{"compound": "trigonal LiCr2IO6", "space_group": "P-31m", "method": "PBE+U", "maximum site-projected spin moment [μB]": 2.880}
{"compound": "orthorhombic MnS2 (manganese disulphide)", "space_group": "Pnnm", "expt.": "MnS2 (pyrite, Pa-3): ordered moment = 5 μB (for Mn)", "method": "r2SCAN", "maximum site-projected spin moment [μB]": 1.456}
{"compound": "LiMnNbO4", "space_group": "P4322", "method": "PBE+U", "maximum site-projected spin moment [μB]": 4.560}
{"compound": "rhombohedral Sr3ScNiO6", "space_group": "R-3c", "method": "PBE+U", "maximum site-projected spin moment [μB]": 1.460}
{"compound": "rhombohedral Sc2BiFeO6", "space_group": "R3", "system": "(11-20) biaxial strain, ε = +4.5%", "method": "LDA", "maximum site-projected spin moment [μB]": 4.056}
{"compound": "orthorhombic Mg3CoSi2O8", "space_group": "Imma", "method": "PBE+U", "maximum site-projected spin moment [μB]": 2.720}
{"compound": "Na4Mn5O12", "space_group": "P-3", "method": "r2SCAN", "maximum site-projected spin moment [μB]": 3.000}
{"compound": "rhombohedral Pb2MnV6O18", "space_group": "R3", "method": "r2SCAN", "maximum site-projected spin moment [μB]": 4.400}
{"compound": "orthorhombic CoAl2F9", "space_group": "Cmcm", "method": "r2SCAN", "maximum site-projected spin moment [μB]": 3.230}
{"compound": "tetragonal Mg14CuMnO16", "space_group": "P4/mmm", "method": "r2SCAN", "maximum site-projected spin moment [μB]": 3.862}
{"compound": "Cu2NiSe3", "space_group": "P-6m2", "method": "HSEsol", "maximum site-projected spin moment [μB]": 1.366}
{"compound": "spinel cadmium thiochromite", "system": "(001) biaxial strain, ε = +1%", "expt.": "unstrained CdCr2S4 (normal cubic spinel, Fd-3m): ordered moment = 3 μB (single crystal, for Cr, 2 K, SQUID magnetometry)", "method": "HSE06", "maximum site-projected spin moment [μB]": 2.880}
{"compound": "Ca2TiMoO6", "space_group": "I4/m", "system": "on the lattice of Sr2TiMoO6", "method": "rSCAN", "remark": "doubtful", "maximum site-projected spin moment [μB]": 1.440}
{"compound": "orthorhombic KNiAlF6", "space_group": "Imma", "method": "r2SCAN", "maximum site-projected spin moment [μB]": 1.770}
{"compound": "rhombohedral AgCrSe2 (silver chromium diselenide)", "space_group": "R3m", "system": "collinear AFM, moments changing sign from one (10-10) plane to the next", "expt.": "AgCrSe2 (hexagonal delafossite-type, polar R3m): ordered moment = 2.53 μB (for Cr, 1.5 K, neutron powder diffraction)", "method": "mBJ", "maximum site-projected spin moment [μB]": 2.714}
{"compound": "hexagonal MoPF", "space_group": "P-6m2", "method": "rev-vdW-DF2", "remark": "doubtful", "maximum site-projected spin moment [μB]": 0.448}
{"compound": "CaFe2SiO6", "space_group": "Cc", "method": "r2SCAN", "maximum site-projected spin moment [μB]": 4.080}
{"compound": "Y2Cu9Co3As7", "space_group": "P-6", "method": "PBE", "maximum site-projected spin moment [μB]": 0.020}
{"compound": "tetragonal Rb3MnF5", "space_group": "P4/mbm", "method": "PBE+U", "maximum site-projected spin moment [μB]": 4.610}
{"compound": "orthorhombic SrRuO3 (monostrontium ruthenate)", "space_group": "Imma", "expt.": "SrRuO3 (Pnma): ordered moment = 1.4 μB (for Ru, neutron powder diffraction)", "method": "HSE06", "maximum site-projected spin moment [μB]": 1.143}
{"compound": "orthorhombic MgMn2O4 (magnesium manganese(III) oxide)", "space_group": "Cmc21", "method": "vdW-DF-C09", "maximum site-projected spin moment [μB]": 3.386}
{"compound": "orthorhombic chromium monoarsenide", "expt.": "ordered moment = 1.7 μB (MnP type, for Cr, double helical order)", "method": "LDA", "maximum site-projected spin moment [μB]": 1.556}
{"compound": "monoclinic Na2NiSiO4", "space_group": "Pc", "method": "PBE+U", "maximum site-projected spin moment [μB]": 1.800}
{"compound": "MgCrB3O7", "space_group": "Cmme", "method": "PBE+U", "maximum site-projected spin moment [μB]": 2.960}